First-principles data

With r²SCAN, we obtain for Cu<sub>2</sub>ZnSnS<sub>4</sub> (copper zinc tin sulfide) (I-4) ((001) plane strained biaxially by -0.8%) an E<sub>strained</sub> − E<sub>unstrained</sub> of 0.764 meV/atom and an avg. in-plane stress (+ = tension) of -0.704 GPa.
Calculations on SnSb<sub>7</sub> (tin antimonide) (R3m) (+1% uniaxial deformation along [11-20], cell otherwise fixed) with SevenNet-0 (machine-learned potential) yield an E<sub>strained</sub> − E<sub>unstrained</sub> of 0.587 meV/atom and an applied uniaxial stress (σ > 0 for tension) of 0.587 GPa.
With PBEsol, we obtain for NaScHfTiO6 (F-43m) an atomic volume of 12 Å³/atom.
Calculations on GeSi7 (P-43m) (-2.4% biaxial strain in the (001) plane) with LDA (remark: without LO-TO splitting) yield a highest Γ-point phonon frequency of 513 cm^-1.
With GLLB-SC, we obtain for vacancy-ordered double perovskite Cl<sub>6</sub>Cs<sub>2</sub>Te ((001) plane strained biaxially by +2%) a m<sub>e</sub>* of 0.84 m₀.
Calculations on Mo<sub>2</sub>S<sub>3</sub>Se<sub>5</sub>W<sub>2</sub> (Pm) ((001) plane strained biaxially by -1.2%) with HSE06@PBE yield a calculated electronic band gap of 1.2 eV.
With GFN1-xTB (tight binding), we obtain for 4H-Ge ((0001) plane strained biaxially by -1%) a lowest zone-center optical phonon frequency (negative if imaginary) of 40.61 cm^-1.
Calculations on KInS<sub>2</sub> (potassium indium sulfide) (R-3m) ((0001) plane strained biaxially by -0.75%) with PBEsol yield a static dielectric constant ε<sub>0</sub> of 12.
With PBE+D3(BJ), we obtain for γ-In2S3 (P-3m1) (remark: doubtful) an average ε<sub>∞</sub> of 7.972 and a mean long-wavelength refractive index of 2.823. In experiments on In2S3 (I41/amd), the electronic permittivity is 6.5. In experiments on In2S3 (γ, P-3m1), the refractive index is 2.84 (300 K, Sb-doped).
Calculations on ZnAl2S4 (Fd-3m) with SevenNet-0 (machine-learned potential) yield an atomic volume of 18 Å³/atom. Experimentally, it has a volume of 17.88 Å³/atom (diffraction).
With PBEsol, we obtain for NbVN2 (P4/mmm) (remark: doubtful) a spin polarization near the Fermi level of 15.38 % and a maximum local spin moment of 0.538 Bohr magnetons.
Calculations on WO<sub>3</sub> (tungsten oxide) (Pm-3m) (-1.5% uniaxial deformation along [110], cell otherwise fixed) with PBE yield a lowest zone-center optical phonon frequency (negative if imaginary) of -291.6 cm^-1.